Q: What does DFT-PBEsol give for a neutral S vacancy (site 4 of 8) in CdHgZn6S8 (P3m1) (48-atom cell)?
A: The calculated widest band gap in the vicinity of the Fermi level is 0.876 eV and the calculated E_LUMO − E_HOMO is 0.876 eV.

Task: estimate the HSE06@PBE result for a neutral O vacancy (site 2 of 2) in GaAlO3 (R32) (40-atom cell).
Answer: calculated widest band gap in the vicinity of the Fermi level 3.633 eV and calculated E_LUMO − E_HOMO 3.633 eV
As measured, GaAlO3 (alloy, R-3c) has a band gap of 6.45 eV (film, XPS energy-loss onset).